With AM05, we obtain for monoclinic LaSeO₃H (space group P2₁/m, No. 11) (on the lattice of LaSeO3F) a computed lowest direct bandgap of 2.929 eV.

With HSE06, we obtain for orthorhombic Al₃GaN₃P (space group Amm2, No. 38) (at 6 GPa) a computed lowest direct bandgap of 0.368 eV.

Calculations on CdPbGeO4 (space group Pmc21) with HSE06 (remark: doubtful) yield a computed lowest direct bandgap of 0.337 eV.

With HSE06, we obtain for orthorhombic Na₂CsRbSeS (space group Imm2, No. 44) a computed lowest direct bandgap of 3.164 eV, a hole effective mass m_h* harmonically averaged over directions of 1.190 mₑ, an arithmetic mean of the Voigt and Reuss shear moduli of 10.46 GPa, a Young's modulus (Voigt–Reuss–Hill average) of 26.85 GPa, a Poisson's ratio (Voigt–Reuss–Hill average) of 0.284 and an isotropic aggregate V_P of 3.217 km s⁻¹.

With DD-RSH-CAM, we obtain for BSe (space group R-3m) (at 1 GPa) a computed lowest direct bandgap of 4.162 eV.

Calculations on cubic IrTaSi (space group F4̄3m, No. 216) with DD-r²SCANH yield a computed lowest direct bandgap of 2.054 eV.

Calculations on triclinic Mg₆SO₃Se₂ (space group P1, No. 1) (+3% biaxial strain in the (100) plane) with HSE06 yield a computed lowest direct bandgap of 2.549 eV.

With evGW0@r²SCAN, we obtain for monoclinic InMgAgSe₃ (space group Cm, No. 8) a computed lowest direct bandgap of 1.262 eV.

With PBEsol, we obtain for trigonal KGeSb (space group P3m1, No. 156) (remark: doubtful: the gap is so narrow that the bands may be crossed or inverted) a computed lowest direct bandgap of 0.241 eV.

Calculations on trigonal GaIn₃P₄ (space group P3m1, No. 156) with PBEsol+D3(BJ) yield a computed lowest direct bandgap of 0.580 eV. Experimentally, In0.75Ga0.25P (P63mc) has a band gap of 1.6 eV (nanostructure, 10 K, photoluminescence assigned to band-to-band emission).

With HSE06, we obtain for 2H-CuYO₂ (+1.6% biaxial strain in the (10-10) plane) a computed lowest direct bandgap of 4.128 eV.

Calculations on rhombohedral AlScN₂ (space group R3m, No. 160) with GW (G0W0 from PBE) yield a computed lowest direct bandgap of 4.280 eV.

With PBEsol, we obtain for Mg2ZnO3 (space group P21/m) a computed lowest direct bandgap of 3.086 eV.

With HSE06, we obtain for Sr2AuO2Br (space group R-3m) a computed lowest direct bandgap of 3.765 eV.

With LDA, we obtain for HfTi2SiC4 (space group P3m1) (+1.6% biaxial strain in the (0001) plane) a computed lowest direct bandgap of 0.791 eV.

Calculations on rhombohedral PbGe₄S₂Se₃ (space group R3m, No. 160) with r2SCAN yield a computed lowest direct bandgap of 0.701 eV.